First-principles data

SevenNet-l3i5 (machine-learned potential) run on Ca3In12Sn (space group P4/mmm), Pb substituting for In (site 3 of 5), 1 in 24 finished: substitution energy = 0.0 eV
DFT (PBEsol) run on HfAlC₂ (space group P4/mmm, No. 123) (remark: without LO-TO splitting) finished: top optical phonon = 654 cm⁻¹
r2SCAN meta-GGA run on PuCl₃ (0001) surface (space group P6₃/m, No. 176), thickness t = 8.3 Å finished: largest spin moment on one atom = 4.732 μB
HSE06 hybrid DFT run on NiAs-type TiSe, gallium at the titanium position, 1/18 substitution finished: density of states within about 0.4 eV of the Fermi level = 0.459 states/eV per atom
PET-OMAD-S (machine-learned potential) run on InBi (space group I4/m, No. 87) finished: volume = 29 Å³ per atom [experimental value: InBi (P4/nmm): volume = 29.88 Å³/atom (diffraction)]
optPBE-vdW run on BaPbVO4 (space group Cmcm) finished: density of states within about 0.4 eV of the Fermi level = 0.345 states/eV per atom, spin polarisation near the Fermi level = 80.43 %, largest spin moment on one atom = 0.822 μB
DFT (PBEsol) run on CaMg₂AsSb (space group P3m1, No. 156), neutral calcium on the magnesium site (4-fold site), 45-site supercell, all Δμ = 0 relative to the elemental phases finished: defect formation energy = -0.2 eV
MACE-MPA-0 (machine-learned potential) run on TiTaCo₂Al₂Ni₂ (space group Cm, No. 8) (remark: doubtful: the cell and its end members may not have kept one structure) finished: energy of mixing from TiTaCo2Al4 and TiTaCo2Ni4 in the Pmm2 structure = -7.293 meV/atom
HISS run on NaSr₂RuO₆ (space group P2₁/c, No. 14), neutral oxygen vacancy (site 2 of 3), calculated in a cell of 40 atoms finished: calculated gap between filled and empty levels = 1.397 eV, net spin moment of the cell = 6 μB, largest spin moment on one atom = 1.238 μB
HSE06 hybrid DFT run on EuAuAs (space group P63/mmc) finished: net moment = 2.3 μB per atom [experimental value: saturation moment per atom = 2.273 μB (in a saturating field, in the basal plane, 2 K, vibrating sample magnetometry)]
HISS run on Sr₂ZrO₄ (space group Pbam, No. 55) finished: calculated widest gap near the Fermi level = 5.961 eV, calculated gap between filled and empty levels = 5.961 eV
HSE06 hybrid DFT run on CsCuCdSeS (space group C2/m, No. 12) (remark: doubtful: the cell and its end members may not have kept one structure) finished: energy of mixing from CsCuCdSe2 and CsCuCdS2 in the Cmme structure = 2.226 meV/atom